{"formula": "La2MnVO6 (lanthanum manganese vanadium oxide)", "sg": "P21/c, no. 14", "xc": "PBE+U", "max. atomic spin moment m_s [μB]": 4.540}
{"formula": "B2Li4MnO6", "sg": "Pnnm, no. 58", "xc": "PBE+U", "max. atomic spin moment m_s [μB]": 4.650}
{"formula": "fluorite O2Pr", "case": "at 4 GPa", "measured": "O2Pr (Fm-3m) at ambient pressure: ordered moment = 0.6 μB (for Pr, low temperature, approximate value)", "xc": "HSEsol", "max. atomic spin moment m_s [μB]": 1.280}
{"formula": "Mo6Fe11C5 (molybdenum iron carbide)", "sg": "C2/m, no. 12", "xc": "GGA-PBE", "max. atomic spin moment m_s [μB]": 1.900}
{"formula": "spinel FeCr2S4", "sg": "Fd-3m", "case": "at 5 GPa", "measured": "FeCr2S4 (Fd-3m): ordered moment = 3.69 μB (for Fe, at 4 K, by neutron diffraction, on a powder)", "xc": "GGA-PBEsol", "max. atomic spin moment m_s [μB]": 2.825}
{"formula": "Th2MnN3 (thorium manganese nitride)", "sg": "C2/m, no. 12", "xc": "HSE", "max. atomic spin moment m_s [μB]": 2.764}
{"formula": "nickel thiogallate (NiGa2S4)", "sg": "C2/m, no. 12", "case": "+1.5% uniaxial strain along [010]", "xc": "rev-vdW-DF2", "max. atomic spin moment m_s [μB]": 1.081, "energy relative to the unstrained structure [meV per atom]": 1.273, "uniaxial stress (tension positive) [GPa]": 1.484}
{"formula": "EuAl2Si2 (europium aluminum silicide)", "sg": "P-3m1, no. 164", "case": "on the lattice of CaAl2Si2", "xc": "GGA-PBE", "max. atomic spin moment m_s [μB]": 6.674}
{"formula": "Ti-Co-Ga compound Ti6Co7Ga16", "sg": "Fm-3m, no. 225", "xc": "GGA-PBE", "max. atomic spin moment m_s [μB]": 0.000}
{"formula": "V2SiO5", "sg": "Cmc21", "xc": "PBE+U", "max. atomic spin moment m_s [μB]": 1.890}
{"formula": "B2O7SrTi2", "sg": "R32, no. 155", "xc": "GGA-PBE", "max. atomic spin moment m_s [μB]": 0.795}
{"formula": "Fe2Mo2O7 (iron molybdenum oxide)", "sg": "Fdd2, no. 43", "xc": "PBE+U", "max. atomic spin moment m_s [μB]": 3.720}